Computed values

r2SCAN meta-GGA run on AgAu3Sc4O8 [R-3m, rhombohedral] finished: volume = 13.8 Å³ per atom
r2SCAN meta-GGA run on Sr3Y2Mo3O6N6 [Ia-3] finished: volume = 15.3 Å³ per atom
r2SCAN meta-GGA run on SmNbO4 (samarium orthoniobate) [C2/c, monoclinic] finished: volume = 12.9 Å³ per atom
r2SCAN meta-GGA run on Zr2Ti19Al39 [Pmm2, orthorhombic] finished: volume = 16.0 Å³ per atom
r2SCAN meta-GGA run on CsBaCaH3S [P4/nmm, tetragonal] finished: volume = 25.1 Å³ per atom
r2SCAN meta-GGA run on NaMg4Ta9Zn2B24 [P6/mmm, hexagonal] finished: volume = 11.7 Å³ per atom
r2SCAN meta-GGA run on Co2NbGa [Fm-3m, cubic] finished: volume = 13.0 Å³ per atom [experimental value: volume 13.17 Å³/atom (diffraction)]
r²SCAN+rVV10 run on Ru3GaAs2 [Pnma, orthorhombic] finished: volume = 14.7 Å³ per atom
r2SCAN meta-GGA run on Ni3GeSi5 [P4/nmm, tetragonal] finished: volume = 13.4 Å³ per atom
r²SCAN+rVV10 run on Cs2Ge2O3 [I213] finished: volume = 22.2 Å³ per atom
r²SCAN+rVV10 run on Ba2ZnWO6 [P-3m1] finished: volume = 13.6 Å³ per atom [experimental value: Ba2ZnWO6 (Fm-3m): volume 13.37 Å³/atom (diffraction)]
r2SCAN meta-GGA run on Ba5In3HfTa3O18 [P2/m, monoclinic] finished: volume = 14.2 Å³ per atom
r²SCAN+U run on La24V7BO48 [Pm, monoclinic] finished: volume = 15.8 Å³ per atom
r2SCAN meta-GGA run on AgBi2Te4 [C2/m, monoclinic] finished: volume = 32.8 Å³ per atom
r2SCAN meta-GGA run on Li8Al8TiO18 [C2/m, monoclinic] finished: volume = 8.4 Å³ per atom
r2SCAN meta-GGA run on Hf2Al4C5 [R-3m, rhombohedral] finished: volume = 11.8 Å³ per atom